## K2MgH4 (I4/mmm), +3.6% biaxial strain in the (001) plane
AM05 results
remark: without LO-TO splitting
highest zone-center phonon frequency: 1049 cm-1

## hcp Ta (P63/mmc)
r2SCAN meta-GGA results
remark: without LO-TO splitting
highest zone-center phonon frequency: 192 cm-1

## Pb₂SSe (P4/mmm), +1% uniaxial strain along [001]
TPSS results
remark: without LO-TO splitting
highest zone-center phonon frequency: 87 cm-1

## wolframite-type O₄ScTa (P2/c), -4.5% biaxial strain in the (001) plane
r2SCAN meta-GGA results
remark: without LO-TO splitting
highest zone-center phonon frequency: 887 cm-1

## HfN₂Zr (C2/m)
PET-OMat-S (machine-learned potential) results
remark: without LO-TO splitting
highest zone-center phonon frequency: 625 cm-1

## CdHgSeTe (P3m1)
DFT (PBE) results
remark: without LO-TO splitting
highest zone-center phonon frequency: 150 cm-1

## CO₈Ti₃ (P3m1)
SevenNet-l3i5 (machine-learned potential) results
remark: without LO-TO splitting
highest zone-center phonon frequency: 1180 cm-1

## Cd₂SSe (P3m1), +0.5% uniaxial strain along [0001]
DFT (PBEsol) results
remark: without LO-TO splitting
highest zone-center phonon frequency: 263 cm-1

## AlSbSe₂Te, sheet, on the lattice of SbScSe2Te
DFT (PBEsol) results
remark: without LO-TO splitting
highest zone-center phonon frequency: 312 cm-1

## CSi₃ (P3m1)
DFT-LDA results
remark: without LO-TO splitting
highest zone-center phonon frequency: 724 cm-1

## AsFeNa (P4/nmm), +1% uniaxial strain along [001]
PET-OMat-S (machine-learned potential) results
remark: without LO-TO splitting
highest zone-center phonon frequency: 275 cm-1
observed: unstrained AsFeNa (P4/nmm): highest zone-centre phonon = 281 cm⁻¹ (single crystal, polarised Raman scattering)

## BiGa₂LaO₆ (R32)
MACE-MPA-0 (machine-learned potential) results
remark: without LO-TO splitting
highest zone-center phonon frequency: 632 cm-1

## Cd₂IP (P3m1), +3% uniaxial strain along [11-20], other dimensions held
DFT (PBEsol) results
remark: without LO-TO splitting
highest zone-center phonon frequency: 299 cm-1

## NiSi (F-43m), at 12 GPa
r2SCAN meta-GGA results
remark: without LO-TO splitting
highest zone-center phonon frequency: 435 cm-1
observed: NiSi (Pnma): highest zone-centre phonon = 398 cm⁻¹ (film, Raman scattering at room temperature)

## MgTe₂Zn (P3m1)
MACE-MPA-0+D3(BJ) (machine-learned potential) results
remark: without LO-TO splitting
highest zone-center phonon frequency: 257 cm-1

## C₂NbTa (Pmmn)
SevenNet-l3i5 (machine-learned potential) results
remark: without LO-TO splitting
highest zone-center phonon frequency: 625 cm-1

## NbP₄Ta₃ (Pmmm)
PET-OMat-S (machine-learned potential) results
remark: without LO-TO splitting
highest zone-center phonon frequency: 377 cm-1

## B1 InSb
PET-MAD-S 1.6 (machine-learned potential) results
remark: without LO-TO splitting
highest zone-center phonon frequency: 98 cm-1
observed: InSb (F-43m): highest zone-centre phonon = 179.5 cm⁻¹ (300 K, THz-TDS and far-FTIR reflectivity)

## Hf₂NbO₈Ti (P2)
MACE-MPA-0 (machine-learned potential) results
remark: without LO-TO splitting
highest zone-center phonon frequency: 645 cm-1

## CdMgSe₂ (R3m), on the lattice of MgZnSe2
DFT-LDA results
remark: without LO-TO splitting
highest zone-center phonon frequency: 339 cm-1

## corundum-type In₂S₃
BLYP results
remark: without LO-TO splitting
highest zone-center phonon frequency: 295 cm-1
observed: In2S3 (tetragonal defect spinel, I41/amd): highest zone-centre phonon = 367 cm⁻¹ (Raman scattering)

## LaSn2NbO6 (P4/mmm)
SevenNet-0 (machine-learned potential) results
remark: without LO-TO splitting
highest zone-center phonon frequency: 771 cm-1

## GaN₂Sc (R3̄m), on the lattice of ScInN2
DFT (PBE) results
remark: without LO-TO splitting
highest zone-center phonon frequency: 510 cm-1

## diamond-cubic Ge
DFT-LDA results
remark: without LO-TO splitting
highest zone-center phonon frequency: 294 cm-1
observed: highest zone-centre phonon = 300 cm⁻¹ (at room temperature, by Raman spectroscopy, on intrinsic Ge)

## cubic Cl₃CsGe
CHGNet 0.3.0 (machine-learned potential) results
remark: without LO-TO splitting
highest zone-center phonon frequency: 90 cm-1
observed: Cl3CsGe (R3m): highest zone-centre phonon = 237 cm⁻¹ (powder, unpolarised Raman)

## BiSSbTe₂, sheet
DFT (PBE) results
remark: without LO-TO splitting
highest zone-center phonon frequency: 215 cm-1

## L10 FePd, at 7.5 GPa
r2SCAN meta-GGA results
remark: without LO-TO splitting
highest zone-center phonon frequency: 270 cm-1

## AlNbO₄ (I4₁/a)
SevenNet-l3i5 (machine-learned potential) results
remark: without LO-TO splitting
highest zone-center phonon frequency: 766 cm-1

## AlCaLiSb₂ (Pmmm)
PET-OMat-S (machine-learned potential) results
remark: without LO-TO splitting
highest zone-center phonon frequency: 339 cm-1

## 2H delafossite AlCuO₂
r2SCAN meta-GGA results
remark: without LO-TO splitting
highest zone-center phonon frequency: 862 cm-1
observed: AlCuO2 (rhombohedral delafossite, R-3m): highest zone-centre phonon = 767.2 cm⁻¹ (Raman spectroscopy)

## CuAu-I AlAs₂Ga, -1% biaxial strain in the (001) plane
DFT-LDA results
remark: without LO-TO splitting
highest zone-center phonon frequency: 382 cm-1

## CaHf₂O₆Sr (Cmmm)
MACE-MPA-0+D3(BJ) (machine-learned potential) results
remark: without LO-TO splitting
highest zone-center phonon frequency: 786 cm-1